DFT results

compound  symmetry  system  functional  remark  result  experimental value
rhombohedral PdAg2Sn4  R-3m, No. 166  -  PET-OMat-S (machine-learned potential)  without LO-TO splitting  highest optical phonon frequency at Γ 174 1/cm  -
GePb5C5Sn  Pmm2  -  PBEsol  doubtful  589 nm refractive index 3.438  -
Al3SbO7  R3m  -  PBEsol  -  frequency of the lowest Γ-point optical mode (negative values denote imaginary frequencies) -47.89 1/cm; ε_∞ (isotropic average) 3.779; long-wavelength index of refraction (isotropic average) 1.944; optical birefringence (extraordinary minus ordinary) -0.138  -
orthorhombic Nb3Zr2W3  Immm, No. 71  sheared by +2.4% between the [100] and [001] axes  HSE06  -  theoretical VBM–CBM gap 0.00 eV  -
HgZn3S4  Amm2  Ima2 order  PET-OMAD-S (machine-learned potential)  -  enthalpy of formation -0.65 eV/atom  -
orthorhombic LaYAl2O6  Imm2, No. 44  6 GPa  r2SCAN  -  CBM effective mass 0.74 m₀  -
tetragonal Ag3AuIn8  I4122, No. 98  -  HSE12  doubtful  N(E) within ~0.4 eV of E_F 0.298 states/eV per atom  -
orthorhombic PbZn3S2Se2  Pmm2, No. 25  -  HLE17  -  theoretical VBM–CBM gap 1.77 eV  -
CePtSi  I41md  at 4.5 GPa  r2SCAN+rVV10  -  N(E) within ~0.2 eV of E_F 1.407 states/eV per atom  -
hexagonal La2GaAl2Ge  P-6m2, No. 187  -  r2SCAN  -  volume 24.1 Å³/atom  -
rhombohedral HfOI2  R3m, No. 160  1.5 GPa  vdW-DF-cx  -  volume 22.8 Å³/atom  -
Sr2NiO4  Fd-3m  -  M05  -  largest local spin magnetic moment μ_spin 2.029 μ_B  -
ferroelectric LiTaO3  R3c, No. 161  -  PBEsol  -  bulk modulus B 132 GPa  bulk modulus 125.9 GPa (single crystal, 298 K, constant E, Reuss value from measured single-crystal elastic constants)
cubic Rb2TeCl6  Fm-3m, No. 225  using the Rb2TeBr6 cell parameters  r2SCAN0  -  theoretical VBM–CBM gap 4.51 eV  unstrained Rb2TeCl6 (Fm-3m): optical gap 2.38 eV (300 K, diffuse reflectance)
rhombohedral NiAu6  R-3m, No. 166  -  PBEsol  -  volume 16.2 Å³/atom  -
tetragonal Ga2Te5  I4/m, No. 87  uniaxially strained by +3% along [100], zero transverse strain  MS-PBEl  doubtful  CBM effective mass 0.21 m₀  -
Mg2CdZnTe4  Cm  -  vdW-DF-cx  -  CBM effective mass 0.11 m₀  -
monoclinic Bi4S2TeSeCl4  Cm, No. 8  -  GLLB-SC  -  hole effective mass (harmonic mean over directions) 1.775 m₀  -
trigonal SrPb2Te3  P-3m1, No. 164  using the SrCa2Te3 cell parameters  HSE12s  -  onset of the high-absorption region (α ≥ 10/μm) 2.251 eV; reflectance at 589 nm 41.99 %; 589 nm refractive index 4.671; extinction coefficient k at 589 nm 0.219; 193 nm refractive index 0.868; extinction coefficient k at 193 nm 1.517  -
tetragonal ScRh2PtB  P4/mmm, No. 123  -  HSE06  -  N(E) within ~0.2 eV of E_F 0.032 states/eV per atom  -
tetragonal Ca2Ti2As2OCl2  I4/mmm, No. 139  under biaxial strain of +1.5% in the (001) plane, other dimensions fixed  PBEsol+DMFT  -  max. long-lived d moment (PM state) 0.363 μ_B; instantaneous d-shell moment (maximum over sites) 1.500 μ_B; quasiparticle mass renormalization 1.464  -
rhombohedral SrLi6F8  R-3, No. 148  -  PBEsol  -  enthalpy of formation -3.09 eV/atom  -
monoclinic SrGeP2O8  C2/m, No. 12  -  r2SCAN  -  onset of the high-absorption region (α ≥ 10/μm) 6.408 eV; reflectance at 589 nm 6.604 %; 589 nm refractive index 1.692; extinction coefficient k at 589 nm 0.000; 193 nm refractive index 2.023; extinction coefficient k at 193 nm 0.156  -
triclinic AgAu3O4  P1, No. 1  -  SevenNet-0 (machine-learned potential)  -  enthalpy of formation -0.08 eV/atom  -
Ti2Si3C5  I-4m2  -  r2SCAN  -  density 3.489 g/cm^3; ⟨d_NN⟩ 1.932 angstrom; unit cell dimension a 3.157 angstrom; cell length c 22.92 angstrom; ⟨d_NN⟩ (Ti site, 4-fold coordination) 2.021 angstrom  -
trigonal TaMo2Se2Te4  P3m1, No. 156  -  rVV10  -  theoretical VBM–CBM gap 0.00 eV  -
tetragonal CoRh4  I4/m, No. 87  using the IrRh4 cell parameters  PBEsol  -  N(E) within ~0.2 eV of E_F 1.448 states/eV per atom; spin polarization around the Fermi energy -3.54 %; Hill shear modulus 129.6 GPa; Young's modulus (Voigt–Reuss–Hill average) 323.0 GPa; elastic stiffness constant C11 362.9 GPa; elastic stiffness constant C12 124.9 GPa  -
monoclinic FeAuSb4  P2/m, No. 10  under biaxial strain of +3% in the (001) plane, other dimensions fixed  r2SCAN  -  N(E) within ~0.2 eV of E_F 0.569 states/eV per atom; energy relative to the unstrained structure 25.29 meV atom⁻¹; avg. in-plane stress (+ = tension) 5.425 GPa  -
rhombohedral CrVF6  R-3, No. 148  -  PBEsol  -  enthalpy of formation -2.73 eV/atom  -
LaCN2Cl  P21/m  -3.6% biaxial strain in the (001) plane  revTPSS  -  CBM effective mass 1.27 m₀  -
monoclinic Fe5Co2  C2/m, No. 12  uniaxial [010] strain of +3%  PBEsol  -  N(E) within ~0.2 eV of E_F 0.685 states/eV per atom; spin polarization around the Fermi energy -19.68 %; largest local spin magnetic moment μ_spin 2.550 μ_B; energy relative to the unstrained structure 5.565 meV atom⁻¹; uniaxial stress (tension positive) 5.273 GPa  -
monoclinic C14H8S6  P21/c, No. 14  1 GPa  PBEsol+D3(BJ)  -  CBM effective mass 2.12 m₀  -